DFT results

We ran DFT-PBEsol on PdAg3Cu2Sn2 (Pm) and found that its minimum distance from Pd to its nearest neighbors is 2.702 Å and its longest Pd–X distance (X = first-shell neighbor) is 3.027 Å.
When orthorhombic WTaN₂ (Pmm2, No. 25) ((100) plane strained biaxially by -1.5%) is calculated with DFT-PBE, the average volume per atom is 10.4 Å³/atom.
When monoclinic ZrHf₂Se₃Te₃ (Cm, No. 8) (ε_[010] = +2%, uniaxial) is calculated with PBE+D3(BJ), the longest Hf–X distance (X = first-shell neighbor) is 2.895 Å and the mean transverse normal strain is -0.428 %.
When orthorhombic TiWO₄ (Imm2, No. 44) is calculated with DFT-PBEsol, the electronic density of states near the Fermi level (within about 0.2 eV) is 0.292 states/eV per atom, the Hill-averaged shear modulus G_H is 32.50 GPa, the E_VRH is 86.79 GPa, the ν_VRH is 0.335, the speed of sound (longitudinal, polycrystalline) is 5.071 km s⁻¹ and the polycrystalline transverse sound velocity is 2.524 km s⁻¹.
We ran DFT-PBEsol on HfGeO4 (I41/a) (+3% biaxial strain in the (001) plane) and found that its lattice parameter along the a axis is 4.988 Å, its lattice parameter c is 10.20 Å, its crystal density is 8.248 g/cc, its ⟨d_NN⟩ is 1.866 Å, its minimum distance from Ge to its nearest neighbors is 1.804 Å and its longest Ge–X distance (X = first-shell neighbor) is 1.804 Å. When unstrained HfGeO4 (scheelite, I41/a) is measured, a = 4.85, c = 10.5 Å.
When orthorhombic Ga₃PAsBi (Imm2, No. 44) is calculated with MACE-MPA-0 (machine-learned potential) (remark: without LO-TO splitting), the highest optical phonon frequency at Γ is 322 1/cm.
When trigonal MgPbSeTe (P3m1, No. 156) is calculated with PET-OMAD-S (machine-learned potential), the lowest optical phonon frequency at Γ (imaginary shown as negative) is 15.52 1/cm.
When ZnO (F-43m) is calculated with CHGNet 0.3.0 (machine-learned potential), the average volume per atom is 12.4 Å³/atom. As measured, ZnO (P63mc) has a volume of 11.90 Å³/atom (298 K, diffraction).
We ran DFT (LDA) on hexagonal Hg₂K₂PSb (P-6m2, No. 187) (at the lattice parameters of K₂Hg₂AsSb) and found that its theoretical E_g is 0.00 eV.
We ran MACE-MPA-0 (machine-learned potential) on tetragonal Al₄CuPt (P4/mmm, No. 123) and found that its compression modulus is 106 GPa.
When cubic Ru₃O₄ (Fd-3m, No. 227) is calculated with PET-OMat-S (machine-learned potential), the average volume per atom is 11.5 Å³/atom.
We ran DFT-PBEsol on hexagonal SiGe (P6₃mc, No. 186) and found that its lowest optical phonon frequency at Γ (imaginary shown as negative) is 50.89 1/cm.
When hexagonal CoTiSi (P-62m, No. 189) is calculated with DFT-PBE, the lattice parameter along the a axis is 6.024 Å, the lattice parameter c is 3.711 Å, the crystal density is 5.762 g/cc, the ⟨d_NN⟩ is 2.414 Å, the minimum distance from Ti to its nearest neighbors is 2.573 Å and the longest Ti–X distance (X = first-shell neighbor) is 3.089 Å.
We ran DFT-PBEsol on cubic copper (Cu) (Fm-3m, No. 225) (uniaxial ε_[111] = +3%, ε_⊥ = 0) and found that its ⟨d_NN⟩ is 2.519 Å, its minimum distance from Cu to its nearest neighbors is 2.519 Å and its longest Cu–X distance (X = first-shell neighbor) is 2.570 Å.
We ran rev-vdW-DF2 on thortveitite-type indium germanate (uniaxial ε_[010] = +2%, ε_⊥ = 0) and found that its electron band mass is 0.23 m_0.
When Sc2YInO6 (R3) (+1.5% biaxial strain in the (0001) plane) is calculated with GLLB-SC, the electron band mass is 0.56 m_0.
When rhombohedral SnPbSeTe (R3m, No. 160) is calculated with DFT-PBEsol (remark: without LO-TO splitting), the highest optical phonon frequency at Γ is 122 1/cm.
We ran DFT-PBEsol on tetragonal In₄La₃Ge (I4/mcm, No. 140) ((110) biaxial strain, ε_∥ = +1.5%, ε_⊥ = 0) and found that its electronic density of states near the Fermi level (within about 0.4 eV) is 0.640 states/eV per atom, its ΔE vs. the undeformed cell is 4.554 meV/atom and its average in-plane stress (tensile positive) is 1.794 GPa.
When monoclinic AlIn₃N₄ (Pm, No. 6) is calculated with DFT-PBE, the crystal density is 6.093 g/cc, the ⟨d_NN⟩ is 2.039 Å, the lattice parameter along the a axis is 5.610 Å, the b lattice parameter is 3.449 Å, the lattice parameter c is 6.021 Å and the angle between the a and c axes of the conventional cell is 90.22 deg.
When rhombohedral TaTiB₂ (R-3m, No. 166) is calculated with DFT-PBEsol, the E_form is -0.54 eV per atom.
We ran MS2 on face-centered cubic tantalum and found that its average volume per atom is 18.2 Å³/atom. When Ta (P-421m) is measured, the volume is 18.41 Å³/atom (diffraction).
We ran DFT-PBE on K2PtSeS (Pmmm) (-2.4% biaxial strain in the (001) plane) and found that its ΔE vs. the undeformed cell is 9.405 meV/atom and its average in-plane stress (tensile positive) is -2.433 GPa.
We ran DFT-PBE on a freestanding sheet of tantalum dioxide (TaO₂) and found that its D(E_F) is 0.719 states/eV per atom.
When trigonal GaInPSb (P3m1, No. 156) ((0001) plane strained biaxially by +0.8%) is calculated with DFT-PBE, the average volume per atom is 28.7 Å³/atom.